Calculations on RbTlCo2Br8 [P-1] with r2SCAN+U+rVV10 yield a magnetic moment per atom of 0.00 μ_B/atom.
With r2SCAN+U, we obtain for BiMnRhO6 [P42nm] a mean atomic volume of 11.3 Å^3/atom.
With r2SCAN, we obtain for AmRe3O12 [P63/m] a distance to the convex hull of 0.0 meV/atom, a cohesive energy of the solid of 5.74 eV atom⁻¹, a mass density of 5.86 g/cm3 and a formation energy E_f calculated with spin–orbit coupling (SOC) of -2.046 eV atom⁻¹.
With r2SCAN, we obtain for Hf2Ni2Bi [P4/mbm] a dNN(Ni–Ni) of 2.41 Å, a shortest Hf–Ni bond length of 2.70 Å and a shortest Ni–Bi bond length of 2.74 Å.
With r2SCAN, we obtain for ordered Zr0.5Ti0.5Ga3 [P4/mmm] an E_f of -0.40 eV atom⁻¹.
Calculations on Zr5Zn2Bi [I4/mcm] with r2SCAN yield an E_f of -0.30 eV atom⁻¹.
With r2SCAN, we obtain for HfVSb [I4/mmm] a plasma energy ħω_p of 2.98 eV, a Fermi velocity vF (rms) of 3.65 ×10⁵ m/s, a product of electrical resistivity ρ and carrier mean free path λ of 21.2 ×10⁻¹⁶ Ω m², a lowest plasma frequency ωp of 2.51 eV, a ħω_p (max) of 3.19 eV and a resistivity scaling figure of merit ρλ for the best axis of 18.6 ×10⁻¹⁶ Ω m².
Calculations on ScAl3 [P63/mmc] with r2SCAN yield a G-modulus of 53.0 GPa, a Young's modulus of 133 GPa, a Poisson's ratio of 0.25, a mass density of 3.04 g/cm3, a hydrostatic bulk modulus of 88.0 GPa and a universal elastic anisotropy index of 0.75. As measured, ScAl3 (L12 ordered cubic, Pm-3m) has a bulk modulus of 91.5 GPa (298 K). As measured, ScAl3 (L1_2, Pm-3m) has a shear modulus of 68 GPa (298 K) and a Poisson's ratio of 0.22 (298 K). As measured, ScAl3 (Pm-3m) has a Young's modulus of 166 GPa (295 K) and a density of 3.032 g/cm³ (X-ray density).
Calculations on Ni2CrO2(BO3) [Pbam] with r2SCAN+U shifted to the HSE06 gap yield an E_onset (direct absorption, α = 1/μm) of 4.81 eV, a theoretical onset–gap separation (E_onset − E_gap) of 0.34 eV, an E_onset (direct absorption, α = 10/μm) of 5.08 eV, a direct optical absorption coefficient α at λ = 589 nm of 0.00 per μm and a photovoltaic efficiency limit of a 0.5 μm film from direct optical transitions of 0.0 %.
With r2SCAN+rVV10, we obtain for C12H14Cl4CuF2N2 [P21/c] a hydrostatic pressure coefficient of the energy gap of -198 meV/GPa, a theoretical bandgap volume deformation potential αV of 2.60 eV, a theoretical rate of change of the minimum vertical gap with the natural logarithm of volume of 3.20 eV and a hydrostatic bulk modulus of 13.1 GPa.
With r2SCAN+rVV10, we obtain for Fr2AgBr4 [I4/mmm] an average QTAIM atomic volume of Fr of 43.1 Å³, an average QTAIM atomic volume of Ag of 17.2 Å³ and an average QTAIM atomic volume of Br of 37.3 Å³.
Calculations on C8H6ClN3O [P-1] with r2SCAN+rVV10 yield a bulk modulus K of 15 GPa.
Calculations on BiCoPtO6 [P-31c] with HSE06 yield a theoretical VBM–CBM gap of 0.07 eV.
Calculations on C24H20Cd2Cl2N12O2 [P-1] with HSE06 yield a theoretical VBM–CBM gap of 2.80 eV.
Calculations on KFeCl4 (potassium tetrachloridoferrate(III)) [Pnna] with r2SCAN+U+rVV10 yield a Pugh's ductility index (B/G) of 2.23, a longitudinal acoustic velocity of 3.13 km s⁻¹, a shear-wave speed cs of 1.66 km s⁻¹, an average speed of sound of 1.86 km s⁻¹, a Debye characteristic temperature of 182 K and a glass limit of κ_lat of 0.39 W m-1 K-1.
Calculations on Ni3VTe4 [P-43m] with r2SCAN yield a mean-field estimate of the ordering temperature of 314 K, a paramagnetic Curie–Weiss temperature of 314 K and a spin-wave bandwidth of 113 meV.